DFT results

At the SCAN level, VMo (Fd-3m) shows an electronic density of states near the Fermi level (within about 0.2 eV) of 0.855 states/eV per atom and a Fermi velocity averaged over the Fermi surface of 5.251 10⁵ m/s.
According to PET-OMAD-S (machine-learned potential), B2NP (P-4m2) (at 4 GPa) has a lowest Γ-point phonon frequency excluding acoustic modes (imaginary reported as negative) of 395.0 cm⁻¹, an orientation-averaged phonon thermal conductivity at 300 K of 122.6 W/(m·K), a κ_lat ⊥ c at 300 K of 121.9 W/(m·K), a κ_L along the c axis at 300 K of 123.9 W/(m·K) and an orientation-averaged phonon thermal conductivity at 300 K for isotopically pure material of 129.6 W/(m·K).
According to PBEsol+SOC, InVPF6 (P3) has a highest spin moment of any atom of 2.607 μ_B and a largest magnitude of the atomic orbital moment μ_L of 0.055 μ_B.
According to PBEsol+D3(BJ), SnAuBa (P63/mmc) (-0.75% isotropic strain within the (11-20) plane) has a computed band-gap energy of 0.0 eV.
At the SevenNet-l3i5 (machine-learned potential) level, CuCoTi (Cmcm) shows a bulk modulus B_0 of 176 GPa.
According to DFT-HSE06, manganese tantalate (C2/m) (constrained to the MnV2O6 lattice) has a computed band-gap energy of 3.0 eV.
At the DFT-r2SCAN level, AlCrCl6 (R-3) shows an effective mass of electrons of 2.52 mₑ.
According to DSH, InLiCs2F6 (P-3m1) has a computed band-gap energy of 11.6 eV.
At the DFT-HSE06 level, In2Ag2TeSe3 (C2) shows a computed direct gap E_g,dir of 0.947 eV.
At the rev-vdW-DF2 level, VTa2HfC2 (Pm) shows a computed band-gap energy of 0.0 eV.
At the DFT-r2SCAN level, IrPt3Si8 (Pm-3m) shows a formation enthalpy of -0.5 eV atom⁻¹.
According to DFT-PBEsol, Sn3Pt4Ti4Si (P-43m) (remark: doubtful) has a mean high-frequency relative permittivity of 19.84 and a n_avg (long-wavelength limit, mean over directions) of 4.454.
At the r²SCAN+D3(BJ) level, RbTaSI4 (C2) (on the lattice of RbTaSBr4) shows a ⟨d_NN⟩ of 2.675 Å and a mean distance between the I site and its first-shell neighbors of 2.695 Å.
According to DFT-r2SCAN, CaAuMnSi2 (I-4m2) has a cell volume per atom of 18 Å^3/atom.
At the DFT-PBEsol level, scheelite-type YVO4 (I41/a) (-2% biaxial strain in the (100) plane) shows a strain energy per atom of 6.398 meV atom⁻¹ and a ⟨σ_∥⟩ (tension positive) of -4.414 GPa.
At the DFT (LDA) level, PbIn2Br2I2 (C2/m) shows a computed band-gap energy of 1.2 eV.
According to TASK, CoPt3Ni4 (P4/mmm) has a net spin moment of 0.8 Bohr magnetons per atom.
At the DFT (LDA) level, LaYSc2Au4In4 (C2/m) shows an electronic density of states near the Fermi level (within about 0.4 eV) of 0.674 states/eV per atom.
At the HISS level, CdZn4S3Te2 (R3m) (+1.5% biaxial strain in the (11-20) plane) shows a computed band-gap energy of 1.5 eV.
According to DFT-PBEsol, D019 lanthanum trialuminide has a room-temperature resistivity of 25 μΩ-cm.
At the BLYP+D3(BJ) level, MgTe (Fm-3m) shows a cell volume per atom of 25 Å^3/atom. In the lab, MgTe (P63mc) shows a volume of 33.00 Å³/atom (diffraction).
According to DFT-r2SCAN, FeLiBr4 (I-4) has a ρ_calc of 3.348 g/cm3, a ⟨d_NN⟩ of 2.384 Å, an a of 5.906 Å, a lattice parameter c of 10.87 Å and an average of the 2 shortest interatomic distances from the Br site of 2.449 Å.
At the PET-OMAD-S+D3(BJ) (machine-learned potential) level, Hg4Br5ClI2 (Fmm2) shows a highest Gamma-point phonon wavenumber of the calculated cell of 238.8 cm⁻¹.
At the MACE-MPA-0 (machine-learned potential) level, germanium ditelluride (Pbcn) shows a cell volume per atom of 30 Å^3/atom.